DFT results

According to DFT (r2SCAN), CdKTl (space group Imma) has a volume of 31.3 Å³/atom.

At the r2SCAN+rVV10 level, BrRe3S4 (space group P-1) shows a volume of 21.5 Å³/atom.

At the DFT (PBE) level, Eu2I2Mn2S3 (space group P-3m1) shows a volume of 27.3 Å³/atom.

According to r2SCAN+rVV10, F5Nb2O7V2 (space group P1) has a volume of 13.4 Å³/atom.

At the r2SCAN+U level, Ba2NiO6Ru (space group Fm-3m) shows a volume of 12.9 Å³/atom.

At the DFT (r2SCAN) level, H6LaPt (space group R-3m) shows a volume of 9.9 Å³/atom.

According to DFT (PBE), BiCs3O4 (space group P-42_1c) has a volume of 28.0 Å³/atom.

According to r2SCAN+U, Fe2Li3MnO6 (space group C2/m) has a volume of 9.1 Å³/atom.

According to r2SCAN+U, CrGaMnO5 (space group Cc) has a volume of 9.8 Å³/atom.

According to DFT (r2SCAN), CaWMoO7 (space group P1) has a volume of 13.2 Å³/atom.

According to DFT (r2SCAN), AsLa3MnO3Te (space group P4/nmm) has a volume of 21.0 Å³/atom.

At the DFT (r2SCAN) level, CuEr2KSe4 (space group Cmcm) shows a volume of 25.0 Å³/atom. Experimentally, it has a volume of 24.69 Å³/atom (diffraction).

At the DFT (r2SCAN) level, LaLiO2 (space group Pca2_1) shows a volume of 13.0 Å³/atom.

At the DFT (r2SCAN) level, AuInZr (space group F-43m) shows a volume of 22.5 Å³/atom.

According to DFT (r2SCAN), BCo2Ni (space group I-4) has a volume of 9.2 Å³/atom.

According to r2SCAN+U, CoF6Zr (space group Pmmm) has a volume of 16.7 Å³/atom. Experiment gives CoF6Zr (R-3) a volume of 15.07 Å³/atom (diffraction).

According to hybrid DFT (HSE06), CaLu2O4 (space group Cmcm) has a volume of 13.4 Å³/atom. In experiments on CaLu2O4 (Pnma), the volume is 13.29 Å³/atom (diffraction).

According to HSE06+D3, Bi3LaO2Se4 (space group R3m) has a volume of 23.3 Å³/atom.

According to r2SCAN+rVV10, BiSe3Si (space group R-3) has a volume of 27.4 Å³/atom.

At the r2SCAN+U level, F5Mn4N (space group P-1) shows a volume of 13.3 Å³/atom.

According to r2SCAN+rVV10, Rb3Sb7 (space group R3c) has a volume of 42.1 Å³/atom.

According to hybrid DFT (HSE06), MgPbSnSr3 (space group Pmc2_1) has a volume of 34.4 Å³/atom.

At the DFT (PBE) level, ThCr2Si2-type Co2LaSi2 (space group I4/mmm) shows a volume of 16.1 Å³/atom. As measured, it has a volume of 16.27 Å³/atom (diffraction).

At the r2SCAN+rVV10 level, Ba4I6O (space group P6_3mc) shows a volume of 39.3 Å³/atom. Measurements on it find a volume of 38.89 Å³/atom (150 K, diffraction).